Calculated properties

Task: estimate the G0W0@r²SCAN, plus r²SCAN's shift by spin-orbit coupling result for Cs2HgSn3S8 (P212121) (on the r2SCAN+rVV10 structure).
Answer: theoretical min. direct gap 3.08 eV
In experiments on it, the band gap is 2.72 eV (orthorhombic).

Q: What does HISS give for chalcopyrite ZGP (using the r²SCAN-relaxed structure)?
A: The theoretical min. direct gap is 2.32 eV.
In experiments on it, the smallest direct gap is 2.37 eV (chalcopyrite, 298 K).

Q: What does BLYP give for CaCuP₂O₇ (P2₁/c)?
A: The theoretical min. direct gap is 0.87 eV.

Q: What does evGW0 give for zinc-blende aluminum antimonide (using the r2SCAN-rVV10 relaxed structure)?
A: The theoretical min. direct gap is 2.59 eV.
As measured, AlSb (F-43m) has a smallest direct gap of 2.22 eV.